Simulation summary

ScZr2Ni2 in P4/mbm by HSE06 => calculated bandgap 0.00 eV
MgCu3Zn2 in P63/mmc, (10-10)-oriented surface, 10.8 Å film by HSE03 => calculated bandgap 0.00 eV
FeSbTe in P21/c by LDA => calculated bandgap 0.40 eV
Ba2Sc2Sb2P in I4/mmm by HSE06 => calculated bandgap 0.00 eV
Sc2NiAl, (110) film, about 9 Å thick by HSE06 => calculated bandgap 0.00 eV
La4AgIn in P4/mmm, (110) surface, 8.3 Å film by GGA-PBEsol => calculated bandgap 0.00 eV
Rb2WF4Cl2 in C2/m, (010)-oriented surface, 9.2 Å film by r2SCAN+SOC => calculated bandgap 0.17 eV
BaBi2F12 in P-1, 2D slab, 1 layer by HSE06+D3(BJ) => calculated bandgap 5.22 eV
AsP in C2/m, 2D slab, 1 layer by rVV10 => calculated bandgap 1.78 eV; vs measured: bulk P0.5As0.5 (alloy, Cmce): band gap 0.26 eV (absorption edge from polarised infrared reflection)
hexagonal potassium bismuthide in P63/mmc, (0001)-oriented surface, 5.4 Å film by HSE06 => calculated bandgap 0.67 eV
MgTl2SiSe4 in I-42m, (100)-oriented surface, 4.0 Å film by HSE06 => calculated bandgap 1.51 eV
InAl5 in P4/mmm, (110)-oriented surface, 8.3 Å film by GAM => calculated bandgap 0.00 eV
CaBiS2Br in C2/m, (110) surface, 7.7 Å film by HSE06 => calculated bandgap 2.96 eV
PtSnMoS6 in C2 by r2SCAN+rVV10 => calculated bandgap 0.27 eV
Mg4Pt2Ag in R-3m, (0001)-oriented surface, 14.2 Å film by LDA+SOC => calculated bandgap 0.00 eV
K2Al2Se3S in P1 by HSE06 => calculated bandgap 3.90 eV
Fr5Br2I3 in C2/m, (110)-oriented surface, 20.3 Å film by HSE06 => calculated bandgap 4.23 eV
Hf2PtSi2 in P4/mbm by HSE06 => calculated bandgap 0.00 eV
HfZrCSi in P4/mmm by MS-B86bl => calculated bandgap 0.00 eV
LaAu2GaSi in P4/nmm, (100)-oriented surface, 10.8 Å film by HISS => calculated bandgap 0.00 eV
Ta2Ru3 in I4/mmm, (110)-oriented surface, 8.9 Å film by GGA-PBEsol => calculated bandgap 0.00 eV
ThSe2Cl2 in C2/m, 2D slab, 3 layers by HSE12 => calculated bandgap 2.49 eV
Rb2YScS4 in P-3m1, (11-20)-oriented surface, 5.9 Å film by BEEF-vdW => calculated bandgap 1.56 eV
Ru4Ni in Immm, (010) surface, 7.4 Å film by HISS => calculated bandgap 0.00 eV